Sn2ZnNa2S6 (Fdd2) | HSE06+D3 | calculated smallest direct band-gap energy Eg,dir: 2.94 eV; vs observed: band gap 2.71 eV (orthorhombic)
ScSI (Pmmn), geometry: r2SCAN-rVV10 | G0W0@HSE06 | calculated smallest direct band-gap energy Eg,dir: 3.61 eV
Ti5Sr2Ba3O15 (C2/m) | HSEsol | calculated smallest direct band-gap energy Eg,dir: 3.42 eV; vs observed: Ba0.6Sr0.4TiO3 (alloy, Pm-3m): smallest direct gap 3.55 eV (film, optical transmission)
Zn2MoO7Te (P21) | HSE06 | calculated smallest direct band-gap energy Eg,dir: 4.86 eV
NaCl-type LiI | revPBE | calculated smallest direct band-gap energy Eg,dir: 4.20 eV; vs observed: band gap 6.0 eV
spinel Co2ZnO4, geometry: r2SCAN+U | GLLB-SC | calculated smallest direct band-gap energy Eg,dir: 2.22 eV; vs observed: Co2ZnO4 (Fd-3m): optical gap 2.26 eV (film, optical transmission)
bixbyite In2O3 | revPBE+D3 | calculated smallest direct band-gap energy Eg,dir: 1.10 eV; vs observed: optical gap 3.75 eV (undoped)
Sr(NO3)2 (Pa-3) | SCAN | calculated smallest direct band-gap energy Eg,dir: 4.38 eV
double perovskite WZnBa2O6 | HSE06, corrected for spin-orbit coupling | calculated smallest direct band-gap energy Eg,dir: 4.62 eV
HgIn2S4 (Fd-3m) | RPBE | calculated smallest direct band-gap energy Eg,dir: 0.47 eV; vs observed: smallest direct gap 1.75 eV (optical reflection)
perovskite MgKF3 | r2SCAN+D4 | calculated smallest direct band-gap energy Eg,dir: 8.66 eV
h-MnHoO3 | revPBE (remark: 4f levels left out) | calculated smallest direct band-gap energy Eg,dir: 0.60 eV; vs observed: optical gap 1.35 eV (powder, absorption edge)
InBiBa2Se5 (Cmc21), geometry: r2SCAN-rVV10 | QSGW with the vertex | calculated smallest direct band-gap energy Eg,dir: 2.56 eV
Ga2SrO4 (P21/c) | r²SCAN | calculated smallest direct band-gap energy Eg,dir: 3.85 eV
cubic SnBaO3 (Pm-3m), using the r²SCAN-relaxed structure | mBJ | calculated smallest direct band-gap energy Eg,dir: 3.06 eV; vs observed: smallest direct gap 3.57 eV (cubic perovskite, single crystal, 300 K, STEM-EELS)
Pb2RbCl5 (P21/c) | HSE06+D3 | calculated smallest direct band-gap energy Eg,dir: 4.74 eV; vs observed: band gap 4.83 eV (monoclinic)
defect chalcopyrite CdGa2S4 (I-4), on the r2SCAN structure | an optimally tuned hybrid with spin-orbit coupling | calculated smallest direct band-gap energy Eg,dir: 3.81 eV; vs observed: smallest direct gap 3.44 eV (direct, optical absorption)
Cs2CO3 (P21/c) | HSE06 | calculated smallest direct band-gap energy Eg,dir: 4.74 eV
wurtz-kesterite SnZnLi2Se4, using the r²SCAN-relaxed structure | CAM-B3LYP | calculated smallest direct band-gap energy Eg,dir: 5.11 eV; vs observed: band gap 2.0 eV (monoclinic)
K2Si2O5 (Cc) | B3LYP (remark: it relaxed far from the starting structure) | calculated smallest direct band-gap energy Eg,dir: 6.26 eV
RbScSe2O6 (P63mc) | LAK | calculated smallest direct band-gap energy Eg,dir: 4.70 eV; vs observed: optical gap 4.9 eV (298 K, UV-vis diffuse reflectance)
YAG (Al5Y3O12) (Ia-3d) | r2SCAN0 | calculated smallest direct band-gap energy Eg,dir: 7.39 eV; vs observed: band gap 8.0 eV
defect chalcopyrite Ga2HgS4 (I-4), using the r²SCAN-relaxed structure | an optimally tuned hybrid with spin-orbit coupling | calculated smallest direct band-gap energy Eg,dir: 2.98 eV; vs observed: smallest direct gap 2.84 eV (thiogallate, 300 K, optical)
YCsTe3O8 (R-3) | r2SCAN+D3 | calculated smallest direct band-gap energy Eg,dir: 3.88 eV